AgBiO3 (R-3): theory against experiment

Density
- expt.: 8.18 g/cm³ (ilmenite-type, 296 K, from unit cell, neutron powder diffraction)
- calculated, GGA-PBEsol: 8.409 g/cm³
- calculated, r2SCAN+rVV10: 8.41 g/cm³
- calculated, HSE06: 8.04 g/cm³
- calculated, r2SCANh: 8.24 g/cm³
- calculated, r²SCAN: 8.23 g/cm³
- calculated, GGA-PBE: 7.89 g/cm³

Band gap
- expt.: 0.8 eV (optical gap, diffuse reflectance)
- calculated, PBEsol+D3(BJ): 0.00 eV
- calculated, r2SCANh: 0.00 eV
- calculated, GGA-PBE: 0.00 eV
- calculated, LDA: 0.00 eV
- calculated, optB88-vdW: 0.00 eV
- calculated, PW91: 0.00 eV
- calculated, r²SCAN: 0.00 eV
- calculated, PBE+D3: 0.00 eV
- calculated, HSE06: 0.00 eV
- calculated, RPBE: 0.00 eV
- calculated, WC: 0.00 eV
- calculated, HSEsol: 0.00 eV
- calculated, GGA-PBEsol: 0.00 eV
- calculated, r2SCAN+D4: 0.00 eV

Lattice constant c
- expt.: 16.118 Å (neutron powder diffraction)
- calculated, GGA-PBE: 15.96 Å
- calculated, GGA-PBEsol: 15.35 Å
- calculated, r²SCAN: 15.79 Å

Lattice constant a
- expt.: 5.641 Å (ilmenite-type, 296 K, neutron powder diffraction)
- calculated, GGA-PBE: 5.766 Å
- calculated, r²SCAN: 5.682 Å
- calculated, GGA-PBEsol: 5.703 Å

Volume
- expt.: 14.81 Å³/atom (diffraction)
- calculated, PBE+D3: 15.1 Å³/atom
- calculated, r2SCAN+rVV10: 14.41 Å³/atom
- calculated, PET-OMat-S (machine-learned potential): 15.43 Å³/atom
- calculated, HSE06: 15.06 Å³/atom
- calculated, GGA-PBE: 15.35 Å³/atom
- calculated, optB88-vdW: 15.21 Å³/atom
- calculated, MACE-MPA-0 (machine-learned potential): 15.35 Å³/atom
- calculated, r2SCANh: 14.7 Å³/atom
- calculated, r2SCAN+D4: 14.51 Å³/atom
- calculated, GGA-PBEsol: 14.41 Å³/atom
- calculated, r²SCAN: 14.72 Å³/atom
- calculated, SevenNet-l3i5 (machine-learned potential): 15.38 Å³/atom
- calculated, PW91: 15.42 Å³/atom
- calculated, PET-OMAD-S (machine-learned potential): 14.45 Å³/atom